1. Mo₄GaC₂As in P6̄m2, No. 187: PET-OMAD-S (machine-learned potential) (remark: without LO-TO splitting) maximum zone-center phonon frequency (no LO-TO splitting) 616 cm-1
2. zircon-type LuVO4 in I41/amd, +2.4% biaxial strain in the (001) plane: DFT (r2SCAN) (remark: without LO-TO splitting) maximum zone-center phonon frequency (no LO-TO splitting) 896 cm-1 [experiment: unstrained LuVO4 (I41/amd): highest zone-centre phonon = 900 cm⁻¹ (single crystal, polarized micro-Raman spectroscopy)]